| compound | symmetry | case | theory | result | measured |
|---|---|---|---|---|---|
| Ag3Rh3Ir6Al4 | No. 8 | pressurized to 6 GPa | r2SCAN meta-GGA | lattice parameter a 10.69 Å; lattice parameter b 7.946 Å; cell parameter along the c axis 7.173 Å; ρ 13.87 g/cm^3; mean nearest-neighbor separation 2.549 Å; shortest Al–neighbor distance in the first coordination shell 2.472 Å | - |
| Ru3Co2Al5 | No. 166 | - | GGA-PBEsol | lattice parameter a 4.131 Å; cell parameter along the c axis 25.33 Å; ρ 7.399 g/cm^3; mean nearest-neighbor separation 2.510 Å | - |
| Au4Cu2Li3 | C2/m | - | GGA-PBEsol | lattice parameter a 11.57 Å; lattice parameter b 3.938 Å; cell parameter along the c axis 5.985 Å; ρ 12.01 g/cm^3; mean nearest-neighbor separation 2.610 Å; β (conventional cell) 108.4 degrees | - |
| Mg3HgZn2S6 | No. 8 | - | GGA-PBEsol | lattice parameter a 14.58 Å; lattice parameter b 3.947 Å; cell parameter along the c axis 9.448 Å; ρ 3.779 g/cm^3; mean nearest-neighbor separation 2.383 Å; β (conventional cell) 105.4 degrees | - |
| CoNi2InSb | No. 187 | uniaxial strain ∥ [1-100]: +1.5% | r2SCAN meta-GGA | lattice parameter a 4.176 Å; cell parameter along the c axis 5.146 Å; ρ 8.929 g/cm^3; mean nearest-neighbor separation 2.469 Å; shortest In–neighbor distance in the first coordination shell 2.573 Å; longest In–X distance (X = first-shell neighbor) 2.747 Å | - |
| YPd5Al2 | I4/mmm | at 10 GPa | r2SCAN meta-GGA | lattice parameter a 4.036 Å; cell parameter along the c axis 14.58 Å; ρ 9.439 g/cm^3; mean nearest-neighbor separation 2.604 Å; shortest Al–neighbor distance in the first coordination shell 2.520 Å; longest Al–X distance (X = first-shell neighbor) 2.855 Å | YPd5Al2 (tetragonal ZrNi2Al5-type, I4/mmm) at ambient pressure: a = 4.121, c = 14.822 Å (powder, X-ray diffraction) |
| La4Cu4O4SSe3 | No. 99 | - | r2SCAN meta-GGA | lattice parameter a 5.714 Å; cell parameter along the c axis 8.733 Å; ρ 6.656 g/cm^3; mean nearest-neighbor separation 2.397 Å; shortest La–neighbor distance in the first coordination shell 2.367 Å; longest La–X distance (X = first-shell neighbor) 2.375 Å | - |
| RuI3 | C2/m | - | r2SCAN+rVV10 | lattice parameter a 6.838 Å; lattice parameter b 11.85 Å; cell parameter along the c axis 6.815 Å; ρ 6.127 g/cm^3; mean nearest-neighbor separation 2.676 Å; β (conventional cell) 108.9 degrees | RuI3 (hexagonal, P63/mcm): density 6 g/cm³ (298 K) |